DFT results

r2SCAN meta-GGA predicts that Mn4Nb2O9 [P-3c1] has a Neel temperature of 137 K, a mean field temperature of 215 K, a Curie Weiss temperature of -282 K, a magnon bandwidth of 25 meV, a fastest magnon speed of 8.2 km/s and a slowest magnon speed of 5.0 km/s. As measured, it has a Néel temperature of 110 K (corundum type) and a Curie-Weiss temperature of -250 K (magnetic susceptibility). r2SCAN meta-GGA gives Cu₇Ag [Cmmm] a colour CIELAB (a*) of 0.00. r2SCAN with spin–orbit coupling predicts that ZnMnWO₆ [P4₂nm] has a magnetic anisotropy constant of -0.11 MJ/m³ and a magnetic anisotropy energy of -0.063 meV per magnetic atom. r2SCAN+rVV10 gives NaHgBrF₂ [P2₁/m] a field gradient Vzz (Hg) of -25.6 ×10²¹ V/m² and a field gradient's asymmetry (Hg) of 0.56. r2SCAN with spin–orbit coupling predicts that Ca₄GeN₄ [P2₁/c] has a undoped carriers of each sign (900 K) of 2.2e+15 per cm³. r2SCAN meta-GGA predicts that Sr2RhIr3Sn4 [P-4m2] has a field gradient Vzz (Rh) of 1.04 ×10²¹ V/m². r2SCAN meta-GGA gives thallium(I) dihydrogen phosphite [Pna2₁] a rms displacement at 298 K (Tl, a) of 0.164 Å, a rms displacement at 298 K (Tl, b) of 0.159 Å, a rms displacement at 298 K (Tl, c) of 0.186 Å, a rms displacement at 298 K (H, a) of 0.219 Å, a rms displacement at 298 K (H, b) of 0.208 Å and a rms displacement at 298 K (H, c) of 0.223 Å. r2SCAN meta-GGA predicts that V₂AuGa [P4/mmm] has a quadrupole coupling size (Au) of 424 MHz and a highest NQR line (Au) of 212 MHz. r2SCAN meta-GGA predicts that AgBiIn₄S₈ [R3m] has a rms displacement along one axis at 0 K (Ag) of 0.050 Å, a rms displacement along one axis at 0 K (Bi) of 0.037 Å, a rms displacement along one axis at 0 K (In) of 0.043 Å and a rms displacement along one axis at 0 K (S) of 0.053 Å. r2SCAN meta-GGA gives BaLaGe [Cmcm] a field gradient Vzz (Ba) of -7.77 ×10²¹ V/m², a field gradient's asymmetry (Ba) of 0.53, a quadrupole coupling size (Ba) of 44.3 MHz and a highest NQR line (Ba) of 23.2 MHz. r2SCAN+U predicts that SmVO₃ [P2₁/c] has a volume of 11.6 Å³/atom. Experimentally, SmVO3 (Pm-3m) has a volume of 11.77 Å³/atom (diffraction). r2SCAN meta-GGA gives the 197Au nuclear gamma resonance (NGR) spectrum of Pd₂AuZn₄ [I4/mmm] a quadrupole splitting (Au) of 1.69 mm/s, a field gradient Vzz (Au) of 16.0 ×10²¹ V/m² and a field gradient's asymmetry (Au) of 0.00. r2SCAN with spin–orbit coupling predicts that Sc2CrFe3 [P63/mmc] has a magnetic anisotropy constant of 0.32 MJ/m³, a magnetic anisotropy energy of 0.045 meV per magnetic atom, a magnetic anisotropy field of 2.2 T, a magnetic hardness parameter of 1.75 and a bound on the energy product of 26 kJ/m³. r2SCAN meta-GGA predicts that MoIr2Zn2 [Cmmm] has a field gradient Vzz (Mo) of 1.81 ×10²¹ V/m², a field gradient's asymmetry (Mo) of 0.53, a quadrupole coupling size (Mo) of 0.961 MHz, a highest NQR line (Mo) of 0.275 MHz, a field gradient Vzz (Ir) of 14.2 ×10²¹ V/m² and a field gradient's asymmetry (Ir) of 0.23. HSE06 with spin–orbit coupling predicts that holes in BiCuO2 [C2/m] has a Seebeck coefficient at 300 K (doping 1e+18 per cm³) of 738 μV/K, a Seebeck coefficient at 300 K (doping 1e+19 per cm³) of 540 μV/K, a Seebeck coefficient at 300 K (doping 1e+20 per cm³) of 342 μV/K and a Seebeck coefficient at 300 K (doping 1e+21 per cm³) of 145 μV/K. r2SCAN meta-GGA predicts that SrAl₂Sb₂O₇ [R32] has a rms displacement along one axis at 298 K (Sr) of 0.098 Å, a rms displacement along one axis at 298 K (Al) of 0.087 Å, a rms displacement along one axis at 298 K (Sb) of 0.090 Å and a rms displacement along one axis at 298 K (O) of 0.111 Å. r2SCAN with HSE06 band edges gives substitutional C on the O site in magnesium orthotellurate [R-3] (Wyckoff position 18f (0.03, 0.2, 0.4)) (remark: further charges may be stable) a transition level below conduction band (+1/0) of 1.51 eV. HSE06 hybrid DFT gives KLi4Cu3F12 [Im-3] a computed band gap of 0.50 eV. r2SCAN with HSE06 band edges gives Nb on Sn's site in pyrite-type SnO2 [Pa-3] (in the growth that favours it most) (remark: further charges may be stable) a formation energy with Fermi level in mid gap of -1.10 eV. r2SCAN with HSE06 band edges predicts that a missing O atom in diniobium pentoxide [P1] (on the 1a site, fractional coordinates 0.86, 0.31, 0.41) (remark: further charges may be stable) has a classical barrier to nonradiative capture (hole capture at charge +1) of 0.60 eV. r2SCAN meta-GGA predicts that the 193Ir nuclear gamma resonance (NGR) spectrum of HoIr [Pm-3m] has a quadrupole splitting (Ir) of -0.50 mm/s, a field gradient Vzz (Ir) of -3.27 ×10²¹ V/m² and a field gradient's asymmetry (Ir) of 0.00. r2SCAN meta-GGA predicts that LaAuZnP₂ [P3m1] has a quadrupole coupling size (Au) of 270 MHz and a highest NQR line (Au) of 135 MHz. r2SCAN meta-GGA predicts that SrCa₄Zn [P4/mmm] has a states at Fermi level of 0.64 per eV per atom and an unenhanced Sommerfeld coefficient of 9.00 mJ/(mol K²). r2SCAN with spin–orbit coupling predicts that valence-band holes in orthorhombic Y₂TiO₅ has a highest power factor over relaxation time (900 K) of 25 ×10¹⁰ W/(m K² s). r2SCAN meta-GGA gives B2 SmTl an energy above hull of 0.0 meV/atom and a formation energy with spin-orbit coupling of -0.535 eV/atom. r2SCAN meta-GGA gives the 193Ir nuclear gamma resonance (NGR) spectrum of Zr₃Ir₂PdZnGa₂ [Amm2] a quadrupole splitting (Ir) of 6.11 mm/s, a field gradient Vzz (Ir) of 39.6 ×10²¹ V/m² and a field gradient's asymmetry (Ir) of 0.02. r2SCAN with spin–orbit coupling gives potassium tetrafluoroferrate(III) [Cmcm] an orbital moments (spins along [0.15 1 0], Fe) of 0.011 μB and an orbital moments (spins along c, Fe) of 0.013 μB. HSE06 with spin–orbit coupling predicts that free carriers (electrons) in alpha-silver antimony disulfide [C2/c] has a Seebeck coefficient at 300 K (doping 1e+21 per cm³) of -21 μV/K. r2SCAN meta-GGA predicts that the 193Ir nuclear gamma resonance (NGR) spectrum of Fe₂IrPd [Pmmm] has a quadrupole splitting (Ir) of 1.23 mm/s, a field gradient Vzz (Ir) of 6.95 ×10²¹ V/m² and a field gradient's asymmetry (Ir) of 0.97. r2SCAN+rVV10 with HSE06 band edges predicts that substitutional F on the O site in palladium(II) iodate [Pbca] (8c position, (x, y, z) = (0.24, 0.72, 0.29), μ_i fixed by equilibrium with the crystal's decomposition products) has a formation energy with Fermi level at valence band top (charge +1) of -0.25 eV. r2SCAN+rVV10 gives Hg₂ReO₅(OH) [Cm] a field gradient Vzz (Hg) of -54.9 ×10²¹ V/m², a field gradient's asymmetry (Hg) of 0.18, a quadrupole coupling size (Hg) of 514 MHz and a highest NQR line (Hg) of 258 MHz. HSE06 with spin–orbit coupling predicts that holes in antifluorite K2PtCl6 [Fm-3m] has a highest power factor over relaxation time (300 K) of 16 ×10¹⁰ W/(m K² s), a highest power factor over relaxation time (600 K) of 23 ×10¹⁰ W/(m K² s) and a highest power factor over relaxation time (900 K) of 27 ×10¹⁰ W/(m K² s).